claudetite I (arsenic(III) oxide), two-dimensional (2D) nanosheet, N = 2 layers by HSE06@PBE => computed band gap 5.18 eV [expt.: bulk As2O3 (monoclinic, P21/c): band gap = 4.0 eV]
galena (lead(II) sulfide), (0 0 1) facet, slab thickness = 17.5 Å by HSE06@PBE => computed band gap 1.23 eV [expt.: bulk PbS (Fm-3m): band gap = 0.4 eV (298 K)]
ZrTiC₂(11-20) surface (space group R-3m), slab thickness = 4.8 Å by DFT-r2SCAN => computed band gap 0.00 eV
Sn₂S₃Se (space group Pmn2₁), two-dimensional (2D) nanosheet, number of layers: 1 by revPBE+D3 => computed band gap 1.14 eV
MnHgSeTe(11-20) surface (space group P3m1), slab thickness = 8.8 Å by DFT (LDA) (remark: not the ground state) => computed band gap 0.19 eV
TaNb2V3N6 (space group Amm2) by DFT-PBE => computed band gap 0.00 eV
Sc₂AlN₃ (space group Cmcm) by DFT-HSE06 => computed band gap 1.43 eV
rock salt silver(I) chloride(0 0 1) surface, slab thickness = 16.8 Å by DFT (LDA) => computed band gap 0.77 eV [expt.: bulk AgCl (Fm-3m): band gap = 3.25 eV (0 K, indirect)]
PbBr2 (space group R-3m) by DFT-HSE06 => computed band gap 3.36 eV [expt.: PbBr2 (Pnma): optical gap = 3.93 eV (8 K, two-photon excitation spectroscopy)]
scheelite-type lead(II) molybdate by DFT-PBE => computed band gap 2.57 eV
GaAlN₂(11-20) surface (space group R3m), slab thickness = 6.3 Å by DFT-PBEsol => computed band gap 2.03 eV
Sc₂InN₃(10-10) surface (space group P-3m1), slab thickness = 5.6 Å by DFT-PBE => computed band gap 0.48 eV
MgZrO₃ (magnesium zirconate) (space group R3c), (11-20) facet, slab thickness = 5.3 Å by HSE06@PBE => computed band gap 5.71 eV
GaAlB₂N₄ (space group Cm) by PBE0@PBE => computed band gap 6.07 eV
EuCo₂As₂(1 0 1) surface (space group I4/mmm), slab thickness = 11.1 Å by DFT-PBEsol => computed band gap 0.00 eV
m-hafnia(0 1 0) surface, slab thickness = 10.3 Å by HSE06@PBE => computed band gap 3.28 eV [expt.: bulk HfO2 (P21/c): band gap = 5.9 eV]